Computed values

compound & symmetry & case & functional & result & measured \\
\hline
MoRu2Ni & P4/mmm & Pd substituting for Ni, 1 in 8 & r2SCAN meta-GGA & lattice constant a 3.821 Å; c 3.658 Å; average bond length at the dopant site (12 nearest neighbors) 2.700 Å; per-atom volume change ΔV/V$_{0}$ 0.969 % & - \\
Y2PTe & R3m & S substituting for P, 14.3% S & r2SCAN meta-GGA & lattice constant a 4.074 Å; c 21.66 Å; average bond length at the dopant site (6 nearest neighbors) 2.813 Å; per-atom volume change ΔV/V$_{0}$ -0.539 % & - \\
Pb$_{6}$STe$_{5}$ & P$\bar{3}$m1 & - & r2SCAN meta-GGA & lattice constant a 4.554 Å; c 22.30 Å & - \\
CuNaC$_{2}$ & P4/mmm & - & HSE06 hybrid DFT & lattice constant a 3.781 Å; c 4.956 Å; crystallographic density D$_{x}$ 2.591 g cm⁻³; mean NN distance 1.770 Å; min. internuclear distance 1.239 Å & a = 3.766 Å (X-ray powder diffraction) \\